Computed values

| Compound | Symmetry | Case | Theory | Remark | Result | experiment |
|---|---|---|---|---|---|---|
| W2Ti | Cmmm, no. 65 | neutral Ti vacancy (VTi), W-rich limit, 36-atom supercell | r2SCAN | doubtful: it includes the strain energy of another functional's geometry | formation energy 3.8 eV | - |
| (110)-oriented chalcopyrite SnMgAs2 surface | I-42d, no. 122 | 10.8 Å thick layer | r2SCAN | - | surface energy 0.7 J/m² | - |
| SnO2 (tin dioxide) | P3_221, no. 154 | (0001) slab, 6.4 Å thick layer | SCAN | - | ionization potential 8.4 eV | SnO2 (P42/mnm): ionisation energy 8.6 eV |
| SnSi2Ge3 | P3m1, no. 156 | Sb atom occupying a Sn lattice site (SbSn), substitution level 1/4 | PBEsol | doubtful | substitution energy 0.5 eV | - |
| (010)-oriented NbTiGe2 surface | Cmmm, no. 65 | 9.4 Å thick layer | WC | - | density of states within about 0.2 eV of the Fermi level 0.673 states/eV per atom | - |
| TiHf2O6 | C222 | Ag substituting for Hf, 12.5% Ag | LDA+U | - | net spin moment of the cell 1 μB; largest spin moment on one atom 0.210 μB | - |
| Ca2HgCdS4 | P3m1, no. 156 | P atom occupying a S lattice site (PS) (next to 1 Ca and 3 Cd), doped with 25% phosphorus | HSEsol | - | computed widest gap near the Fermi level 0.496 eV; computed gap between filled and empty levels 0.000 eV | - |
| AlSc3N4 | Pm-3m, no. 221 | - | SevenNet-0 (machine-learned potential) | - | highest zone-centre vibration of the computed cell 518.3 cm⁻¹; energy of mixing from ScN and AlN in the Fm-3m structure 87.56 meV/atom | - |
| (110)-oriented AlCo2Nb surface | P4/mmm, no. 123 | 7.8 Å thick layer | r2SCAN | - | mean distance to the nearest neighbour 2.479 Å; distance between the film's outermost nuclei 6.141 Å; shortest distance between two atoms 2.415 Å | - |
| epsilon-iron | - | - | PET-OMAD-S (machine-learned potential) | - | volume 10 Å³ per atom | Fe (Im-3m): volume 11.84 Å³/atom (diffraction) |
| B3 beryllium selenide | - | As atom occupying a Se lattice site (AsSe), substitution level 1/27 | TPSS | doubtful | net spin moment of the cell 0.250 μB; largest spin moment on one atom 0.054 μB | - |
| (11-20)-oriented hexagonal zinc telluride surface | P6_3mc, no. 186 | 6.4 Å thick layer | BLYP | - | ionization potential 5.1 eV | ZnTe (F-43m): ionisation energy 5.79 eV |